DFT results

Formula & Space group & experimental value & Theory & Energy of formation [eV/atom] \\
\hline
LaRh$_{2}$Ge$_{2}$ & I4/mmm & - & r2SCAN & -1.0 \\
LiAgI2 & I41/amd & - & r²SCAN+rVV10 & -0.8 \\
L12 Pd$_{3}$Pb & - & formation enthalpy -118 kJ/mol (give or take 0.032, by direct synthesis calorimetry) & PBE & -0.3 \\
ThOs$_{2}$Si$_{2}$ & I4/mmm & - & PBEsol & -0.8 \\